DFT results

AlMo4Nb2Ti (space group C2/m, no. 12)
functional: HSE06 hybrid DFT
calculated band gap: 0.0 eV

Y5PdAl4 (space group P4/mmm), (110) surface, 7.5 Å film
functional: HSE06 hybrid DFT
calculated band gap: 0.0 eV

(110)-oriented AuPtTi surface (space group I4mm, no. 107), 7.1 Å film
functional: TASK
calculated band gap: 0.0 eV

CaMg3Zn (space group P2_1/m, no. 11)
functional: HISS
calculated band gap: 0.0 eV

(110)-oriented Fe2GaNi inverse Heusler alloy surface, 8.0 Å film
functional: N12
calculated band gap: 0.0 eV

KMnSbI6 (space group P312)
functional: r2SCAN+rVV10
calculated band gap: 2.6 eV

K2CuBrCl6 (space group I4/mmm)
functional: DD-RSH-CAM
calculated band gap: 1.5 eV

lead hafnate (PbHfO3) (space group C2/m, no. 12), (110) facet, 14.9 Å film
functional: r2SCAN meta-GGA
calculated band gap: 2.9 eV
experimental value: bulk PbHfO3 (perovskite, Pbam): band gap 3.4 eV (optical measurement)